Calculated properties

| Crystal | Symmetry | Case | experiment | Method | Result |
|---|---|---|---|---|---|
| cubic TlLu | Pm-3m | element: H | - | the filling of voids (a learned potential's choice of filling) | H atoms taken up per formula unit 3 |
| trigonal HfLi2As2 | P-3m1 | - | - | r2SCAN+rVV10 | density 6.26 g/cm³; energy above competing phases -38 meV/atom; cohesive energy 4.19 eV/atom; states at Fermi level 0.05 per eV per atom |
| trigonal PtCu3Te2I3 | P-3m1 | - | - | r2SCAN+rVV10 | volume 27.0 Å³ per atom |
| SrAlSnH | P3m1 | - | - | HSE06 with spin-orbit coupling | theoretical band gap 0.87 eV |
| rhombohedral MnK2S6 | R-3 | transition: Néel | - | PBE force theorem, Monte Carlo | Néel temperature by the force theorem 282 K |
| rhombohedral PoSeS | R3m | - | - | r2SCAN+rVV10 | density 6.29 g/cm³; energy above competing phases -21 meV/atom; cohesive energy 2.84 eV/atom |
| orthorhombic KSi2N3 | Imm2 | - | - | HSE06 hybrid DFT | theoretical least direct gap 4.42 eV |
| orthorhombic SrGeOSe2 | P212121 | - | band gap = 3.16 eV (UV-vis diffuse reflectance) | HSE06+D3 | theoretical band gap 3.46 eV |
| orthorhombic ScBeYO4 | Pnma | compare: mixture | - | DFT (PBEsol) | band gap in PBEsol 4.40 eV |
| pyrite-type MgTe2 | Pa-3 | - | - | HSE06 hybrid DFT | theoretical least direct gap 1.89 eV |
| cubic perovskite MnSrO3 | - | - | MnSrO3 (4H hexagonal perovskite, P63/mmc): band gap = 2.5 eV (film, UV-Vis transmission) | HSE06 hybrid DFT | band gap by HSE06 1.94 eV |
| tetragonal Bi4Pd3Nd3 | P-4m2 | - | - | r2SCAN meta-GGA | density 9.93 g/cm³; energy above competing phases 101 meV/atom; states at Fermi level 0.31 per eV per atom |
| rhombohedral CrCoO3 | R3c | - | - | DFT (PBE) | volume 9.2 Å³ per atom |
| orthorhombic ThMgSe3 | Pnma | - | - | HSE06 hybrid DFT | theoretical band gap 2.41 eV |
| hexagonal PtPaP | P-6m2 | - | - | r2SCAN meta-GGA | density 13.34 g/cm³; energy above competing phases -29 meV/atom; cohesive energy 6.37 eV/atom; states at Fermi level 0.24 per eV per atom |
| orthorhombic Al3NiMgY | Cmcm | - | - | DFT (PBE) | formation energy -0.51 eV per atom |
| tetragonal AgTlF6 | P4/mnc | - | - | r2SCAN meta-GGA | density 6.49 g/cm³; energy above competing phases 23 meV/atom; cohesive energy 2.84 eV/atom |
| monoclinic WTaSeS3 | Pm | - | - | r2SCAN+rVV10 | volume 19.4 Å³ per atom |
| LaY3P4 | R-3m | - | - | r2SCAN+rVV10 | formation energy -1.75 eV per atom |
| Pr3OsI3 | P21/m | - | - | r2SCAN+rVV10 | density 6.64 g/cm³; energy above competing phases -8 meV/atom |
| GdCu4In | F-43m | - | - | DFT (PBE) | net magnetic moment 0.00 μB per atom |
| cubic ZrOTe | P213 | - | - | r2SCAN+rVV10 | shear modulus 44 GPa; Young's modulus 117 GPa |
| tetragonal NiNa2O2 | I4/mmm | - | - | HSE06 hybrid DFT | theoretical least direct gap 3.46 eV |
| monoclinic GaAgSiTe4 | Pc | - | - | HSE06 hybrid DFT | theoretical band gap 1.86 eV |
| cubic Tl3Lu | Pm-3m | - | - | DFT (PBE) | theoretical band gap 0.00 eV |
| tetragonal Bi2TlO4Br | P4/mmm | - | - | r2SCAN+rVV10 | net magnetic moment 0.00 μB per atom |
| tetragonal MnF4 | P-421m | - | - | r2SCAN+U | density 3.70 g/cm³; energy above competing phases 15 meV/atom |
| tetragonal LaCa2H7 | I4/mmm | - | - | r2SCANh | theoretical band gap 1.67 eV |
| AcNi2As2 | I4/mmm | - | - | BEEF-vdW | volume 19.0 Å³ per atom |
| orthorhombic ScOCl | Pmmn | - | - | r2SCAN+rVV10 | density 2.90 g/cm³; energy above competing phases 18 meV/atom; cohesive energy 6.12 eV/atom |
| LiCrVTe3 | R-3 | - | - | r2SCAN+rVV10 | density 5.98 g/cm³; energy above competing phases 29 meV/atom; cohesive energy 3.65 eV/atom; states at Fermi level 0.31 per eV per atom |
| ThCo2Ni3 | P6/mmm | - | - | r2SCAN meta-GGA | formation energy -0.24 eV per atom |